Calculated properties

Al2 As1 Sb1 in P-4m2 by r2SCAN meta-GGA -> single-crystal elastic constant C13 46.90 GPa, single-crystal elastic constant C33 99.48 GPa, single-crystal elastic constant C44 47.93 GPa, Poisson's ratio (Voigt–Reuss–Hill average) 0.255, Vickers hardness H_V from an empirical formula 5.713 GPa, v_L (polycrystal) 5.367 km/s
quartz (silica) in P3_121 by MACE-MPA-0+D3(BJ) (machine-learned potential) -> atomic volume 12.6 Å³/atom; vs experiment: volume 12.58 Å³/atom (298 K, diffraction)
Na3 Nb1 O8 in I-42m, under biaxial strain of -2% in the (001) plane by DFT (PBE) -> electron effective mass 1.28 m₀
Ge1 O6 Ti2 in C2 by DFT (PBE) -> elastic Debye temperature θ_D 286.2 K
Nb1 O4 Sn1 in R-3m by DFT (PBEsol) -> calculated band gap 0.00 eV
I1 Na3 O1 in Pm-3m, under biaxial strain of +2.4% in the (001) plane by SevenNet-0 (machine-learned potential) -> atomic volume 21.8 Å³/atom
CsCl-type ScAl, under biaxial strain of -1.5% in the (001) plane by optB88-vdW -> atomic volume 19.1 Å³/atom
hexagonal CsMgCl3 in P63/mmc, +0.75% uniaxial strain along [0001] by HSE03 -> calculated lowest direct band-gap energy E_dir 6.183 eV; vs experiment: unstrained CsMgCl3 (P63/mmc): band gap 8.5 eV
Na4RuIrO6 in C2, at 4 GPa by DFT (PBEsol) -> longest center-to-vertex distance in the Ir coordination polyhedron 2.042 Å, volumetric change -3.561 %
Co1 Ti2 in P-3m1 by DFT (PBE) -> calculated band gap 0.00 eV; vs experiment: Co1 Ti2 (Fd-3m): band gap 0 eV (a metal, no gap)
C1 Hf2 Mo1 N2 in P3m1, under biaxial strain of -0.5% in the (0001) plane by revPBE -> DOS within ~0.2 eV of E_F 0.347 states/eV per atom
rhombohedral aluminum carbide in R-3m, under biaxial strain of -1.5% in the (0001) plane by PET-OMat-S+D3(BJ) (machine-learned potential) -> atomic volume 11.1 Å³/atom; vs experiment: unstrained Al4C3 (R-3m): volume 11.42 Å³/atom (diffraction)
B2 Te5 in I4/m by DFT (PBE) (remark: doubtful) -> electron effective mass 0.41 m₀
Fe1 Mn2 Te3 in R-3c, at p = 8 GPa by revPBE -> net magnetic moment μ 0.70 μB/atom
hunchunite (Au2Pb) by DFT (PBE) -> calculated density 14.94 g/cc, average distance from each atom to its closest neighbor 3.035 Å, cell length a 8.116 Å, average nearest-neighbor distance at the 16-coordinate Pb site 3.402 Å; vs experiment: a = 7.91 Å (C15 (Cu2Mg type))
H1 Li4 P1 in I4_1/a by DFT (PBEsol) -> bulk modulus 31 GPa